[PBEsol] ordered MgAsS₂Br₀.₅Cl₀.₅ (Cm): volume = 21.1 Å³/atom
[PBEsol] Nb1 W4 (P1̄): volume = 16.0 Å³/atom
[r2SCAN] ordered Mg₀.₅Zn₀.₅SiSb₁.₅P₀.₅ (P1), +1.6% axial strain in the [001] direction: energy relative to the unstrained cell = 1.784 meV/atom, uniaxial stress, positive in tension = 1.363 GPa
[r2SCAN] SrSnF6 (R-3): mean electron effective mass = 0.61 m_e
[PBEsol] Bi1 In2 Sb1 Te4 (P2/m): bulk modulus = 37 GPa
[BEEF-vdW] Sc4In3N7 (R3m): hole mass (harmonic mean over directions) = 0.451 m_e
[HSE06] Co2 Rh1 Sn1 (P4/mmm): lowest optical phonon at the zone centre (negative if imaginary) = 127.6 cm⁻¹
[HSE06] Cu1 Mg4 Sc4 Zn1 (Cmmm): transverse speed of sound in a polycrystal = 3.336 km/s, elastic Debye temperature = 397.7 K
[PBEsol] Au (Fm-3m), +3% biaxial strain in the (111) plane, other dimensions held: resistivity from phonons at 300 K (in the basal plane) = 3.652 μΩ cm, resistivity from phonons at 300 K (along c) = 3.367 μΩ cm, electron-phonon coupling constant λ = 0.236, electrons' mean free path at 300 K = 25.41 nm; vs measured: unstrained Au (Fm-3m): resistivity 2.3 μΩ cm (bonding wire), electron–phonon coupling constant 0.13 (femtosecond pump-probe reflectivity); unstrained Au (fcc, Fm-3m): resistivity 2.2 μΩ cm (300 K)
[LDA] Ca3Sn2PbSe6 (C2/m) (remark: doubtful: it includes the strain energy of another functional's geometry): formation energy = -1.26 eV/atom
[MACE-MPA-0 (machine-learned potential)] Au3 Pd1 Ti2 (P4mm), in the unit cell of Zr₂PdAu₃ (remark: without LO-TO splitting): highest zone-center phonon frequency = 199 cm-1
[r2SCAN] RbScS2 (P-3m1): volume = 24.6 Å³/atom; vs measured: RbScS2 (R-3m): volume 23.98 Å³/atom (293 K, diffraction)
[DD-RSH-CAM+SOC] Ag1 Ba2 Cu3 O4 (C2/m), +2% axial strain in the [010] direction: calculated band gap = 3.56 eV
[PBEsol] Mo4CuGa (I422): resistivity times mean free path, ρλ (in the basal plane) = 25.86 10⁻¹⁶ Ω m², resistivity times mean free path, ρλ (along c) = 20.33 10⁻¹⁶ Ω m², Poisson's ratio (Hill average) = 0.345, longitudinal speed of sound in a polycrystal = 5.812 km/s, transverse speed of sound in a polycrystal = 2.824 km/s, elastic Debye temperature = 386.6 K
[r²SCAN+D3(BJ)] Hf1 S6 Se4 Sn4 (P3m1): formation energy = -0.75 eV/atom
[PBEsol] Br1 K1 O2 Se1 (P2₁/m): lowest optical phonon at the zone centre (negative if imaginary) = 12.33 cm⁻¹, mean electronic relative permittivity = 4.708, long-wavelength refractive index (mean over directions) = 2.170